compound & space group & system & functional & volume [Å³/atom] & observed \\
\hline
Ba3N & P63/mcm & +1% uniaxial strain along [0001] & PET-OMat-S (machine-learned potential) & 46 & - \\
tetragonal Sn2Zn3Se2Te3 & I4mm & pressure: 2 GPa & PET-OMat-S (machine-learned potential) & 25 & - \\
tetragonal CdZnO2 & P4/mmm & - & rVV10 & 12 & - \\
BaSrRu2O6 & Amm2 & - & DFT (PBEsol) & 13 & - \\
Ir2Pt3PdSi3 & Amm2 & - & MACE-MPA-0 (machine-learned potential) & 14 & - \\
trigonal Cr3Mo4TiN8 & P3m1 & pressure: 8 GPa & DFT (PBEsol) & 9 & - \\
wurtzite LiF & P63mc & - & DFT (PBEsol) & 10 & LiF (Fm-3m): volume 8.17 Å³/atom (diffraction) \\
monoclinic ReWSe4 & P21/m & pressure: 6 GPa & r²SCAN+rVV10 & 19 & - \\